DFT results

Cu2ZnSiSe2S2 [C2] by r2SCAN → bulk modulus B 80 GPa
La3ScS6 [No. 148] by a fit to the RPA's screening (on r2SCAN's bands) → range-separation parameter μ 1.24 Å⁻¹
Er2CuGa [P4/mmm] by r2SCAN → phonon-limited resistivity at 300 K along the most conductive direction (r2SCAN) 33.37 micro-ohm cm
La2ReO5 [No. 87] by G0W0 with spin-orbit coupling → calculated band-gap energy 2.30 eV
Bi2SnSe4 [R3m] by r2SCAN+rVV10 → E_form -0.42 eV atom⁻¹
Na2Sb4O11(10-11) surface [No. 167] by r2SCAN → surface energy per unit area 1.35 J/m^2
SrCl2·6H2O [No. 150] by HSE06 → calculated band-gap energy 6.51 eV
YAuPb [F-43m] by r2SCAN → E_form -0.82 eV atom⁻¹
ZrTaN [No. 129] by r2SCAN with the coupling to phonons → Sommerfeld constant γ from r2SCAN 4.63 mJ/(mol K²)
BaPd2S4 [P21/m] by ensemble Monte Carlo (on r2SCAN's valleys corrected by HSE06) → v_drift (electrons, F = 20 kV/cm) 0.139 10⁷ cm/s
Ti8Rh7Al15 [No. 44] by r2SCAN → bulk modulus B 159 GPa
CrCoGe [P63/mmc], pair: Co Cr by a learned potential → ML-potential energy change for the most favourable interchange of two atoms (ML-relaxed cells, not DFT-relaxed) 0.53 eV, lowest alternative site-ordering energy with the crystal as zero, by MLIP on cells optimised with the MLIP and not DFT (smallest cells, or any cell when clearly below zero) 61 meV per atom
PaSbO5 [No. 15] by HSE06, of the electrons alone, at long wavelengths → birefringence Δn 0.122, RI 1.995
chalcopyrite LiInSe2 [No. 122] by r2SCAN+rVV10 → E_form -1.03 eV atom⁻¹
BaCu2SnS4 [No. 152] by r2SCAN+rVV10 → volume per atom 22.8 Å3/atom
BaCaSn2(021) surface [No. 63] by r2SCAN → surface energy per unit area 0.42 J/m^2
In7AlP8 [F-43m] by r2SCAN → volume per atom 25.0 Å3/atom
Ba4Bi2O [I4mm] by r2SCAN → mass per unit volume 6.16 g/cm^3, signed distance to the hull of all other phases (positive above) -62 meV per atom, cohesive energy 3.92 eV atom⁻¹
K2BeSnTe4 [No. 121] by derived from AMSET without the carriers' screening of phonons (r2SCAN's bands fitted to HSE06's, with spin-orbit coupling), and from the phonons' Boltzmann equation (r2SCAN) → maximum n-type thermoelectric figure of merit at 300 K using the computed κ_L 0.0543
CdSiP2 [No. 122], temperature: 300, grain: 1 by Boltzmann equation in r2SCAN → average lattice thermal conductivity at 300 K from the Boltzmann transport equation with r2SCAN 12.99 W/(m K), lowest directional κ_L at 300 K (r2SCAN, phonon BTE) 12.22 W/(m K), highest-to-lowest directional ratio of lattice thermal conductivity κ_l at 300 K obtained by solving the BTE with r2SCAN force constants 1.09, mean phonon Γ/ω at 300 K (r2SCAN BTE) 0.82 %, fraction of the phonon thermal conductivity carried by interband tunneling at 300 K (r2SCAN BTE) 0.73 %, direction-averaged κ_L (r2SCAN, phonon BTE, 300 K, grain size 1 nm) 0.460 W/(m K) [experiment: thermal conductivity 13.6 W/(m K) (295 K)]
corundum-type In2O3 [No. 167] by MPB, on r2SCAN with the gap of HSE06 → minimum center-to-center spacing of two waveguides at a wavelength of 532 nm 873 nm
pseudobrookite Fe2TiO5, temperature: 300, grain: 50 by Boltzmann equation in PBEsol (remark: without scattering by spins) → average lattice thermal conductivity at 300 K from the Boltzmann transport equation (PBEsol) 6.26 W/(m K), PBEsol Boltzmann-transport lattice thermal conductivity κ_l along the lowest-κ direction at 300 K 5.59 W/(m K), κ_L,max/κ_L,min at 300 K from the PBEsol phonon BTE 1.27, average lattice thermal conductivity for a grain size of 50 nm at 300 K (BTE, PBEsol) 3.43 W/(m K)
Bi2OS2 [No. 129] by AMSET (on r2SCAN's bands) → electron drift mobility in the photodiode 123.8 cm²/(V s), μ_h (photodiode) 107.8 cm²/(V s)
MnFeGe2 [No. 4] by r2SCAN → volume per atom 13.6 Å3/atom
VMn2Ge3(041) surface [No. 65] by r2SCAN → surface energy per unit area 1.39 J/m^2
AgCuIn10S16 [P-4m2] by strained cells' stresses (r2SCAN) → P-wave modulus M as provided to AMSET 108 GPa
La2Pt4Al3(150) surface [No. 64] by r2SCAN → work function Φ 3.32 eV
Cu2BeGeTe4 [I-4] by HSE06 → calculated E_g^dir 1.00 eV
Ca2CuO3 [No. 71] by Boltzmann equation in r2SCAN+U → wave-like tunneling fraction of the lattice thermal conductivity at 300 K from the Boltzmann transport equation with r2SCAN+U 3.74 %, average phonon linewidth-to-frequency ratio at 300 K from the Boltzmann transport equation with r2SCAN+U 2.09 %
Zr6CN3(2-1-16) surface [No. 146] by r2SCAN+rVV10 → surface energy per unit area 2.38 J/m^2
Zr5C4O [No. 166] by r2SCAN, harmonic → max. phonon freq. (r2SCAN) 655 1/cm, minimum r2SCAN phonon frequency at cell-doubling zone-boundary points (negative if imaginary) 49 1/cm, r2SCAN upper-to-lower edge frequency ratio of the lowest phonon band gap (1 if no gap) 1.129
La3PtSi2 [No. 62] by PBEsol → mass per unit volume 7.29 g/cm^3, signed distance to the hull of all other phases (positive above) 33 meV per atom, electronic density of states at the Fermi level N(E_F) 0.81 per eV per atom